Simulation summary

Compound & Space group & Case & lab value & Functional & Remark & Result \\
\hline
MnAu2 & I4/mmm & - & saturation moment per atom 1.13 μB (tetragonal, in a saturating field, field-induced ferromagnetic state, fields up to 300 kOe, pulsed-field magnetization) & revPBE & - & magnetic moment per atom 1.4 μB/atom \\
YLuAl2O6 & P-3m1 & - & - & HSE06@PBE & - & calculated lowest direct bandgap 5.800 eV \\
IrPt$_3$Ni$_4$Si$_8$ & No. 6 & under uniaxial strain of +1.6% in the [100] direction, other dimensions fixed & - & SCAN & - & calculated VBM–CBM gap 0.0 eV \\
Ge$_3$Hf$_3$N$_8$ & No. 9 & - & - & SevenNet-0 (machine-learned potential) & - & lowest optical phonon frequency at Γ (imaginary shown as negative) 58.46 cm^-1 \\
HgZn$_3$S$_3$Te & No. 8 & +0.75% [001] uniaxial strain & - & HSE06+D3(BJ)-ATM & - & calculated VBM–CBM gap 0.9 eV \\
Nb$_4$CoSi & No. 124 & - & - & GGA-PBE & - & length of lattice vector a 6.218 Å; lattice parameter c 5.023 Å \\
PbSiI6 & C2 & - & - & PBE+D3(BJ) & - & calculated lowest direct bandgap 0.833 eV \\
GeSi$_2$ & No. 156 & -1% [0001] uniaxial strain & - & GGA-PBEsol & - & elastic strain energy 1.109 meV per atom; tension-positive uniaxial stress -1.670 GPa \\
Cu$_2$Ge & No. 194 & P = 6 GPa & - & GGA-PBEsol & - & electronic density of states near the Fermi level (within about 0.2 eV) 0.278 states/eV per atom \\
SnP$_3$ & No. 166 & P = 8 GPa & SnP3 (R-3m) at ambient pressure: volume 20.65 Å³/atom (diffraction) & GGA-PBEsol & - & volume 18 Å³/atom \\
Cd$_3$ZnS$_4$ & No. 156 & -1.2% equibiaxial strain in (0001) & - & mBJ & - & calculated lowest direct bandgap 2.830 eV \\
TaNb$_3$P$_4$ & No. 5 & -1.5% [100] uniaxial strain & - & rev-vdW-DF2 & - & elastic strain energy 4.320 meV per atom; tension-positive uniaxial stress -5.884 GPa \\
TaNbC$_2$ & No. 174 & P = 10 GPa & - & GGA-PBE & - & length of lattice vector a 5.221 Å; lattice parameter c 5.995 Å; ρ$_{calc}$ 10.49 g/cm^3; average nearest-neighbour interatomic distance 2.149 Å; shortest C nearest-neighbour distance 2.134 Å; longest C–X distance (X = first-shell neighbor) 2.188 Å \\
InAl$_2$As$_2$Sb & No. 44 & -2% [001] uniaxial strain & - & r²SCAN & - & electron effective mass m* 0.10 m_0 \\
ScInO$_3$ & No. 161 & +0.5% equibiaxial strain in (10-10) & - & r²SCAN & - & elastic strain energy 0.517 meV per atom; average in-plane stress (σ$_{xx}$ + σ$_{yy}$)/2 (tensile > 0) 1.347 GPa \\
In2SeS & P-6m2 & - & - & PBE+D3(BJ) & - & harmonic average of the effective mass of holes over crystal directions 0.179 m_0; VRH shear modulus G 15.08 GPa; Hill-averaged Young's modulus 38.45 GPa; elastic stiffness constant C$_{11}$ 68.00 GPa; elastic stiffness constant C$_{12}$ 22.95 GPa \\
La$_2$YAlO$_6$ & No. 187 & - & - & GGA-PBE & - & electron effective mass m* 0.45 m_0 \\
MnFePt6 & P4/mmm & - & - & r2SCAN+rVV10 & - & magnetic moment per atom 1.2 μB/atom \\
theta-Al$_2$Cu & - & - & formation enthalpy -9.75 kcal/mol, or -0.141 eV/atom (298 K) & GGA-PBEsol & - & formation energy -0.2 eV atom⁻¹ \\
6H-GeC & No. 186 & input structure: variant 1 in space group P63mc & - & GGA-PBEsol & - & calculated VBM–CBM gap 2.0 eV \\
CaPbF4 & R-3m & - & - & PBE0@PBE & - & calculated VBM–CBM gap 6.7 eV \\
Hf$_3$Se$_2$S$_4$ & No. 2 & - & - & PBE+D3(BJ) & doubtful & electron effective mass m* 0.49 m_0 \\
trigonal Te & P3121 & at 4.5 GPa & - & vdW-DF-C09 & - & lowest optical phonon frequency at Γ (imaginary shown as negative) 83.38 cm^-1 \\
MgSiO$_3$ & No. 12 & - & - & optB88-vdW & - & harmonic average of the effective mass of holes over crystal directions 2.696 m_0 \\